Q: What does MACE-MPA-0 (machine-learned potential) give for Ti3Mg2 (space group R-3m) (-2.4% biaxial strain in the (0001) plane) (remark: without LO-TO splitting)?
A: The top optical phonon is 292 cm⁻¹.

Task: estimate the r²SCAN result for B2Al4P5As (space group P3m1) (+1.5% biaxial strain in the (0001) plane) (remark: without LO-TO splitting).
Answer: top optical phonon 712 cm⁻¹

Task: estimate the MACE-MPA-0+D3(BJ) (machine-learned potential) result for orthorhombic K2Na2TiTe4 (space group C222, No. 21) (+1% biaxial strain in the (100) plane) (remark: without LO-TO splitting).
Answer: top optical phonon 290 cm⁻¹

Q: What does HISS give for Nb2CrMn (space group Fm-3m) (+2% uniaxial strain along [001]) (remark: without LO-TO splitting)?
A: The top optical phonon is 295 cm⁻¹.

Task: estimate the HSEsol result for trigonal Co2SnGe2 (space group P-3m1, No. 164) (remark: without LO-TO splitting).
Answer: top optical phonon 342 cm⁻¹

Task: estimate the r²SCAN result for Cu2PbO2 (space group C2/c) (remark: without LO-TO splitting).
Answer: top optical phonon 610 cm⁻¹

Q: What does r²SCAN give for monoclinic CaIn2SiGe (space group C2/m, No. 12) (remark: without LO-TO splitting)?
A: The top optical phonon is 293 cm⁻¹.

Q: What does PET-OMAD-S (machine-learned potential) give for cubic TaCr2 (space group Fd-3m, No. 227) (+1% uniaxial strain along [111]) (remark: without LO-TO splitting)?
A: The top optical phonon is 371 cm⁻¹.

Q: What does HSE06 give for tetragonal Rh3CuAl2 (space group P4/mmm, No. 123) (remark: without LO-TO splitting)?
A: The top optical phonon is 384 cm⁻¹.

Q: What does r2SCAN+D4 give for hexagonal RbAcTe2 (space group P6_3/mmc, No. 194) (remark: without LO-TO splitting)?
A: The top optical phonon is 137 cm⁻¹.

Task: estimate the r2SCAN+D3(BJ) result for orthorhombic As4Se3 (space group Pnma, No. 62) (remark: without LO-TO splitting).
Answer: top optical phonon 279 cm⁻¹

Q: What does PBEsol give for orthorhombic Y2IrSi (space group Amm2, No. 38) (-1% uniaxial strain along [001]) (remark: without LO-TO splitting)?
A: The top optical phonon is 331 cm⁻¹.

Task: estimate the PBEsol result for monoclinic KTlAg4Nb2S8 (space group Pm, No. 6) (remark: without LO-TO splitting).
Answer: top optical phonon 443 cm⁻¹

Task: estimate the HSEsol result for hexagonal Cr3N (space group P6_322, No. 182) (remark: without LO-TO splitting).
Answer: top optical phonon 702 cm⁻¹

Task: estimate the PET-OMAD-S (machine-learned potential) result for monoclinic SrAuO2 (space group C2/m, No. 12) (remark: without LO-TO splitting).
Answer: top optical phonon 579 cm⁻¹

Q: What does PBEsol give for α-GeTe (space group R3m) (+1% uniaxial strain along [11-20]) (remark: without LO-TO splitting)?
A: The top optical phonon is 125 cm⁻¹.
Experimentally, unstrained GeTe (rhombohedral ferroelectric, R3m) has a highest zone-centre phonon of 127 cm⁻¹ (Raman scattering).